Ag2MnGeS4 (Pna21) was studied in DFT-r2SCAN, where its largest local spin moment inside an integration sphere equals 4.17 μ_B, its splitting between spin-up and spin-down bands averaged over the top 1 eV of filled states equals 0.016 eV, its splitting between spin-up and spin-down bands averaged over the bottom 1 eV of empty states equals 0.012 eV and its energy by which the best altermagnetic configuration is favored over the best non-altermagnetic one equals -1.0 meV per magnetic atom. Within DFT-r2SCAN, InCo₂Y (Pmma, orthorhombic) is found to have a largest local spin moment inside an integration sphere of 1.92 μ_B and an energy by which the best altermagnetic configuration is favored over the best non-altermagnetic one of -240 meV per magnetic atom. Within r2SCAN+U, SrMgFeP₂O₈ (P1̄, triclinic) is found to have a largest local spin moment inside an integration sphere of 3.39 μ_B. LaY3Cr4O12 (Pm) was studied in r2SCAN+U, where its largest local spin moment inside an integration sphere equals 2.37 μ_B, its splitting between spin-up and spin-down bands averaged over the top 1 eV of filled states equals 0.018 eV, its splitting between spin-up and spin-down bands averaged over the bottom 1 eV of empty states equals 0.013 eV and its energy by which the best altermagnetic configuration is favored over the best non-altermagnetic one equals 1.8 meV per magnetic atom. Within DFT-r2SCAN, Ti4PdBi2 (I4/mcm) is found to have a largest local spin moment inside an integration sphere of 0.94 μ_B and an energy by which the best altermagnetic configuration is favored over the best non-altermagnetic one of -20 meV per magnetic atom. gadolinium titanate (C2/m, monoclinic) was studied in DFT-r2SCAN, where its largest local spin moment inside an integration sphere equals 6.85 μ_B. Experimentally, Gd2Ti2O7 (Fd-3m) has an ordered moment of 6.7 μB (for Gd, give or take 0.1, the largest, on the ordered three quarters of sites, at 0.03 K, by neutron diffraction, on a powder). Ni₅NbP₆O₂₄ (R3, rhombohedral) was studied in r2SCAN+U, where its largest local spin moment inside an integration sphere equals 1.83 μ_B. Within r2SCAN+rVV10, NpPa₂Rb₃Te₆ (C2/m, monoclinic) is found to have a largest local spin moment inside an integration sphere of 3.95 μ_B. Within DFT-r2SCAN, Sr2LaCu3O7 (Pmmm) is found to have a largest local spin moment inside an integration sphere of 0.40 μ_B. Within DFT-r2SCAN, YGdO₃ (Pnma, orthorhombic) is found to have a largest local spin moment inside an integration sphere of 6.85 μ_B and an energy by which the best altermagnetic configuration is favored over the best non-altermagnetic one of -0.4 meV per magnetic atom. Within r2SCAN+rVV10, nickel phosphorus trisulfide (R3̄, rhombohedral) is found to have a largest local spin moment inside an integration sphere of 1.39 μ_B. Experimentally, NiPS3 (monoclinic layered honeycomb, C2/m) has an ordered moment of 1.05 μB (for Ni, quoted from earlier experiment). Within DFT-r2SCAN, AuPd₉Mn₂ (P4/mmm, tetragonal) is found to have a largest local spin moment inside an integration sphere of 4.18 μ_B. Within DFT-r2SCAN, NiCu3 (P-6m2) is found to have a largest local spin moment inside an integration sphere of 0.39 μ_B. Within DFT-r2SCAN, Y6Co2Au (Immm) is found to have a largest local spin moment inside an integration sphere of 1.09 μ_B. Within DFT-r2SCAN, Hf₃Sc₃MnN₈ (R3̄m, rhombohedral) is found to have a largest local spin moment inside an integration sphere of 2.65 μ_B. Rb2LiFeH6 (P-3m1) was studied in DFT-r2SCAN, where its largest local spin moment inside an integration sphere equals 0.87 μ_B. Within r2SCAN+U, VLi₂F₄ (Imma, orthorhombic) is found to have a largest local spin moment inside an integration sphere of 2.23 μ_B, a splitting between spin-up and spin-down bands averaged over the top 1 eV of filled states of 0.002 eV, a splitting between spin-up and spin-down bands averaged over the bottom 1 eV of empty states of 0.014 eV and an energy by which the best altermagnetic configuration is favored over the best non-altermagnetic one of 0.1 meV per magnetic atom. Fe₂(NH₃)₁₀OCl₄·8NH₃ (P1̄, triclinic) was studied in r2SCAN+U+rVV10, where its largest local spin moment inside an integration sphere equals 3.74 μ_B. Within r2SCAN+U, Pu₂Cl₂F₃ (C2/m, monoclinic) is found to have a largest local spin moment inside an integration sphere of 4.79 μ_B. Within DFT-r2SCAN, Pt₄Ni₃W (I4/mmm, tetragonal) is found to have a largest local spin moment inside an integration sphere of 0.82 μ_B. Mn₂Yb (Ama2, orthorhombic) was studied in DFT-r2SCAN, where its largest local spin moment inside an integration sphere equals 3.97 μ_B and its energy by which the best altermagnetic configuration is favored over the best non-altermagnetic one equals -58 meV per magnetic atom. Within DFT-r2SCAN, CuCo₂La (R3m, rhombohedral) is found to have a largest local spin moment inside an integration sphere of 1.85 μ_B. FeLaSi₂ (Cmcm, orthorhombic) was studied in DFT-r2SCAN, where its largest local spin moment inside an integration sphere equals 2.28 μ_B. CoAs2Te2O10 (P-1) was studied in r2SCAN+U, where its largest local spin moment inside an integration sphere equals 2.59 μ_B.